Simulation summary

Calculations on Cd3Sn3Bi2AsSb3 [Cm] with GGA-PBEsol yield a bulk elastic modulus of 40 GPa.
Calculations on AlCa$_{3}$O [Pm$\bar{3}$m, #221] (ε = +1% along [110], all other strain components zero) with r²SCAN yield a near-Fermi-level density of states (DOS, window half-width ≈ 0.2 eV) of 0.636 states/eV per atom, an elastic strain energy of 0.758 meV atom⁻¹ and a uniaxial stress (+ tensile, − compressive) of 1.094 GPa.
With r²SCAN+SOC, we obtain for V2IrC [R3m] a near-Fermi-level density of states (DOS, window half-width ≈ 0.2 eV) of 0.492 states/eV per atom and a mean Fermi velocity ⟨v$_{F}$⟩ of 3.175 10⁵ m/s.
Calculations on Hg3STeSe [Cc, no. 9] with PET-MAD-S 1.6 (machine-learned potential) yield a speed of sound (shear waves, polycrystal) of 1.312 km/s and a Debye temperature Θ$_{D}$ from the average sound velocity of 141.3 K.
Calculations on NiCoRu$_{2}$Y$_{8}$ [P422, #89] with MACE-MPA-0 (machine-learned potential) yield a shear modulus (VRH average) of 19.47 GPa, a Young's modulus (Voigt–Reuss–Hill average) of 52.63 GPa, a maximum zone-centre vibrational frequency of the computational cell of 175.3 cm⁻¹, a mixing energy relative to Y$_{4}$RuCo and Y$_{4}$RuNi in the I422 structure of -2.272 meV atom⁻¹ and a polycrystalline Poisson's ratio ν (Hill average) of 0.351.
Calculations on Sn$_{6}$NiCoRe$_{4}$ [Immm, #71] with GGA-PBEsol yield a bulk elastic modulus of 161 GPa.
As measured, Pt2Na (Fd-3m) has a volume of 17.45 Å³/atom (diffraction). With r²SCAN+SOC, we obtain for cubic Laves phase Pt$_{2}$Na a V/N of 18 Å³ per atom.
With r²SCAN, we obtain for AlIn$_{6}$As$_{6}$Sb [R3m, #160] (at p = 2 GPa) a cell parameter a of 4.272 Å, a lattice parameter c of 73.48 Å, a ρ$_{calc}$ of 5.522 g/cc, a mean NN distance of 2.593 Å, a shortest As nearest-neighbour distance of 2.430 Å and a largest As–ligand distance in the first coordination shell of 2.619 Å.
Calculations on NbV3Au3 [P6mm] with r²SCAN (remark: not the ground state; doubtful: two programs disagree under PBEsol) yield a mixing energy relative to Nb$_{4}$Au$_{3}$ and V$_{4}$Au$_{3}$ in the P6/mmm structure of 57.45 meV atom⁻¹.
Calculations on Pd$_{2}$SrSiP [I4mm, #107] with GGA-PBEsol yield a bulk elastic modulus of 115 GPa.
Calculations on Rh$_{2}$InSi [P4/mmm, #123] (lattice parameters set to MgRh$_{2}$Si values) with GGA-PBEsol yield an ab-plane electron-phonon resistivity at 300 K of 15.54 μΩ cm, a c-axis resistivity due to electron-phonon scattering at 300 K of 14.52 μΩ cm, a total EPC strength λ of 0.375 and an electronic mean free path at T = 300 K of 9.658 nm.
When SnO2 (tetragonal, P42/mnm) is measured, the formation enthalpy is -2.006 eV/atom (298 K). With DFT-LDA, we obtain for fluorite-type SnO$_{2}$ a ΔH$_{f}$ of -1.9 eV/atom.